LiC in Immm, orthorhombic, at 2 GPa / PBEsol (remark: without LO-TO splitting) / ω$_{max}$(Γ): 1897 1/cm; vs experimental value: LiC (Immm) at ambient pressure: highest zone-centre phonon 1872 cm⁻¹ (powder, Raman at room temperature)
fcc strontium / PBEsol / D$_{calc}$: 2.806 g/cm^3 / average nearest-neighbor distance: 4.186 angstrom / unit-cell edge length a: 5.919 angstrom / ⟨d$_{NN}$⟩ (Sr site, 12-fold coordination): 4.186 angstrom; vs experimental value: density 2.63 g/cm³ (near STP), a = 6.085 Å (α, fcc, 298 K)
Ca$_4$S$_3$O in Pm$\bar{3}$m, cubic / PBEsol / transverse elastic wave velocity in the polycrystal: 4.110 km s⁻¹ / Debye temperature derived from elastic moduli: 494.7 K
cristobalite-type boron arsenate / MS2 / atomic volume: 11 Å³ per atom; vs experimental value: volume 11.26 Å³/atom (diffraction)
antifluorite Li2Te in Fm-3m, +2.4% uniaxial strain along [111] / PBE / calculated lowest direct band-gap energy E$_{dir}$: 3.020 eV
Cu3Au-type PdCu$_3$, +0.8% biaxial strain parallel to (001) / PBEsol / wavenumber of the lowest-lying optical phonon at the Brillouin zone centre (negative if imaginary): 148.7 1/cm / ab-plane electron-phonon resistivity at 300 K: 2.755 μΩ·cm / ρ$_{ph}$(300 K) along c: 2.666 μΩ·cm / electron-phonon coupling constant λ: 0.117 / mean free path of electrons at 300 K: 32.89 nm
zinc telluride in F$\bar{4}$3m, cubic / PBEsol on HSE06 bands with spin–orbit coupling / electron mobility averaged over all directions at 300 K: 1420 cm2/V·s / longitudinal electron mobility (parallel to stress, 300 K): 1420 cm2/V·s / mean electron mobility transverse to the applied stress at 300 K: 1420 cm2/V·s / isotropically averaged hole mobility (T = 300 K): 168.0 cm2/V·s / hole mobility parallel to the applied stress at 300 K: 168.0 cm2/V·s / mean hole mobility transverse to the applied stress at 300 K: 168.0 cm2/V·s; vs experimental value: electron mobility 340 cm²/(V s) (zincblende, 300 K, intrinsic), hole mobility 100 cm²/(V s) (298 K)
lithium iodide in Fm$\bar{3}$m, cubic, +1% axial strain in the [001] direction / PBEsol / calculated bandgap: 4.3 eV; vs experimental value: unstrained LiI (rock salt, Fm-3m): band gap 6.1 eV (mostly low-temperature values)
thiogallate-type cadmium thioaluminate / LDA / calculated bandgap: 2.7 eV; vs experimental value: band gap 4.2 eV (tetragonal, approximate)
rock salt niobium carbide in Fm$\bar{3}$m, cubic / PBE / atomic volume: 11 Å³ per atom; vs experimental value: volume 11.16 Å³/atom (diffraction)
wurtzite boron nitride, shear strain of +3% between the [1$\bar{1}$00] and [0001] directions / HSE03 / calculated lowest direct band-gap energy E$_{dir}$: 9.628 eV; vs experimental value: BN (hexagonal (layered), P63/mmc): smallest direct gap 6.42 eV (film, 300 K, photocurrent excitation spectroscopy)
ordered Ga$_{0.5}$Al$_{0.5}$N in R3m, rhombohedral, at 3 GPa / HSE06@PBE / calculated lowest direct band-gap energy E$_{dir}$: 4.156 eV
CaC2 in I4/mmm, at 10 GPa / PBE / atomic volume: 14 Å³ per atom; vs experimental value: CaC2 (P-1) at ambient pressure: volume 16.32 Å³/atom (diffraction)
ordered Mg$_{0.5}$Zn$_{0.5}$Se in R$\bar{3}$m, rhombohedral / MACE-MPA-0 (machine-learned potential) / wavenumber of the lowest-lying optical phonon at the Brillouin zone centre (negative if imaginary): 67.74 1/cm
W$_3$Nb$_2$ in R$\bar{3}$m, rhombohedral, constrained to the W$_3$Mo$_2$ lattice / optB86b-vdW / mean density of states in a window of roughly ±0.2 eV centred on E$_F$: 0.453 states/eV per atom
inverse perovskite lithium barium fluoride / HSE06 / calculated bandgap: 8.7 eV; vs experimental value: band gap 9.8 eV
antifluorite Na2Se in Fm-3m / PBEsol / maximum phonon frequency at Γ (simulation cell): 227.1 1/cm
YAg2 in I4/mmm / PBEsol / compression modulus: 88 GPa
ordered Ga$_{0.5}$Al$_{0.5}$P in P3m1, trigonal, -1% biaxial strain parallel to (0001) / PBEsol / elastic constant C$_{33}$: 188.1 GPa / elastic constant C$_{44}$: 38.04 GPa / E$_{strain}$: 2.538 meV/atom / average in-plane stress (tensile positive): -2.003 GPa / Poisson's ratio (Voigt–Reuss–Hill average): 0.275 / polycrystalline longitudinal sound velocity: 6.862 km s⁻¹
α-tin in Fd$\bar{3}$m, cubic, +3% biaxial strain parallel to (001) / r2SCAN (remark: without LO-TO splitting) / ω$_{max}$(Γ): 180 1/cm; vs experimental value: Sn (alpha-Sn, diamond structure, Fd-3m): highest zone-centre phonon 197 cm⁻¹ (film, Raman spectroscopy)
zinc blende boron arsenide / PBEsol / unit-cell edge length a: 4.781 angstrom / D$_{calc}$: 5.212 g/cm^3 / average nearest-neighbor distance: 2.070 angstrom / shortest B–X distance (X in the first shell): 2.070 angstrom / distance from boron to the furthest atom in its first coordination sphere: 2.070 angstrom; vs experimental value: a = 4.778 Å (cubic), density 5.22 g/cm³
rock salt sodium chloride, at 8 GPa / PBEsol / unit-cell edge length a: 5.248 angstrom / D$_{calc}$: 2.686 g/cm^3 / average nearest-neighbor distance: 2.624 angstrom / shortest Na–X distance (X in the first shell): 2.624 angstrom / distance from sodium to the furthest atom in its first coordination sphere: 2.624 angstrom / volume change: -17.22 %; vs experimental value: NaCl (Fm-3m) at ambient pressure: density 2.164 g/cm³ (from X-ray lattice constant); NaCl (cubic, Fm-3m) at ambient pressure: a = 5.64 Å
TaAlRu$_2$ in P4/mmm, tetragonal / MACE-MPA-0 (machine-learned potential) / Voigt–Reuss–Hill shear modulus: 132.0 GPa / isotropic Young's modulus in the Voigt–Reuss–Hill (VRH) scheme: 340.3 GPa / elastic constant C$_{11}$: 449.0 GPa / elastic constant C$_{12}$: 174.1 GPa / elastic constant C$_{13}$: 168.6 GPa / elastic constant C$_{33}$: 495.9 GPa
Sc$_3$PtAu$_2$ in P$\bar{3}$m1, trigonal / r2SCAN (remark: doubtful: it includes the strain energy of another functional's geometry) / heat of formation: -1.0 eV per atom